* orthorhombic HfAl2CaO6 [#44], uniaxially strained by -1.2% along [100]: HSE06@PBE calculated smallest direct gap 6.149 eV
* monoclinic Cu5In3O4 [#5]: MACE-MPA-0 (machine-learned potential) formation energy -0.55 eV per atom
* monoclinic Ni2Co2GeSi3 [#6], (001)-plane biaxial strain: -0.5%: vdW-DF volume 13.0 Å³ per atom
* tetragonal SnPbAg2Se4 [#82]: PBE+D3(BJ) (remark: without LO-TO splitting) highest zone-center phonon frequency 210 cm⁻¹
* cubic Ca3GeS [#221]: DFT (PBEsol) volume 27.9 Å³ per atom
* HgZnBr4, free-standing 2D crystal, biaxial strain ε_∥ = +1.2%: DFT (PBEsol) lowest optical phonon at the zone centre (negative if imaginary) 37.93 cm⁻¹
* hexagonal AlGaSc2O6 [#187]: SevenNet-l3i5 (machine-learned potential) shear modulus (Hill average) 85.61 GPa, Young's modulus (Hill average) 222.7 GPa, elastic constant C11 287.5 GPa, elastic constant C12 143.6 GPa, elastic constant C13 136.8 GPa, elastic constant C33 267.2 GPa
* tetragonal CuY2O4 [#139], under 4 GPa: PW91 (remark: doubtful) density of states within about 0.2 eV of the Fermi level 0.096 states/eV per atom
* monoclinic In4P2AsSb [#6]: PET-OMat-S (machine-learned potential) shear modulus (Hill average) 25.33 GPa, Young's modulus (Hill average) 64.42 GPa, Poisson's ratio (Hill average) 0.272, Vickers hardness (empirical estimate) 3.824 GPa, longitudinal speed of sound in a polycrystal 4.012 km/s, transverse speed of sound in a polycrystal 2.246 km/s
* trigonal Zn3MgO4 [#156], uniaxially strained by -2% along [0001]: rigid-ion Morse (force field) energy relative to the unstrained cell 1.064 meV/atom, uniaxial stress, positive in tension -1.326 GPa
* tetragonal CrN [#139], strained +3.6% in shear between [100] and [001]: DFT (PBEsol) mean distance to the nearest neighbour 2.031 Å, shortest distance from N to its first shell of neighbours 2.031 Å, longest distance from N to its first shell of neighbours 2.039 Å
* Hg2Cd2O3S [P4/mmm]: DFT (PBE) density of states within about 0.2 eV of the Fermi level 0.144 states/eV per atom, elastic constant C11 152.5 GPa, elastic constant C12 86.25 GPa, elastic constant C13 82.85 GPa, elastic constant C33 177.4 GPa, elastic constant C44 -1.79 GPa
* hexagonal SnNaP [#186]: DFT (PBEsol) elastic constant C33 44.29 GPa, elastic constant C44 13.28 GPa, Poisson's ratio (Hill average) 0.246, longitudinal speed of sound in a polycrystal 3.994 km/s, transverse speed of sound in a polycrystal 2.317 km/s, elastic Debye temperature 261.4 K
* monoclinic PtZrSe4 [#10], under 3 GPa: PBE+D3(BJ) volume 20.8 Å³ per atom
* zinc-blende SiGe [F-43m], -1.5% biaxial strain in the (001) plane: DFT (PBE) energy relative to the unstrained cell 4.628 meV/atom, mean in-plane stress, positive in tension -2.292 GPa
* monoclinic GaInAs2 [#5], P-4m2-ordered: DFT (PBE) energy relative to the C2 order 6.835 meV/atom
* monoclinic MnMg2Se3 [#12], +2% biaxial strain in (100), no Poisson relaxation: DFT (LDA) largest spin moment on one atom 4.613 μB
* trigonal MoWSSe3 [#156]: PBE0@PBE calculated band gap 1.82 eV
* FeO [Fm-3m], +4.5% uniaxial strain along [111]: CHGNet 0.3.0 (machine-learned potential) volume 10.7 Å³ per atom [measured: unstrained FeO (Fm-3m): volume = 10.12 Å³/atom (298 K, diffraction)]
* monoclinic AlGa2GdO6 [#8]: SevenNet-l3i5 (machine-learned potential) shear modulus (Hill average) 51.69 GPa, Young's modulus (Hill average) 136.3 GPa, Poisson's ratio (Hill average) 0.319, longitudinal speed of sound in a polycrystal 5.862 km/s, transverse speed of sound in a polycrystal 3.022 km/s, elastic Debye temperature 436.3 K
* tetragonal MnCoErSi2 [#119]: SevenNet-0 (machine-learned potential) (remark: not the ground state) bulk modulus 136 GPa
* hcp Ag [#194], (11-20)-plane biaxial strain: +0.75%: EAM (force field) energy relative to the unstrained cell 0.879 meV/atom, mean in-plane stress, positive in tension 1.099 GPa
* rhombohedral Ga7P4As2Sb [#160]: DFT (PBEsol) (remark: doubtful: it includes the strain energy of another functional's geometry) formation energy -0.30 eV per atom
* trigonal GeTa2C2Sn [#156], (0001)-plane biaxial strain: -1%: DFT (LDA) density of states within about 0.2 eV of the Fermi level 0.505 states/eV per atom, energy relative to the unstrained cell 2.576 meV/atom, mean in-plane stress, positive in tension -2.461 GPa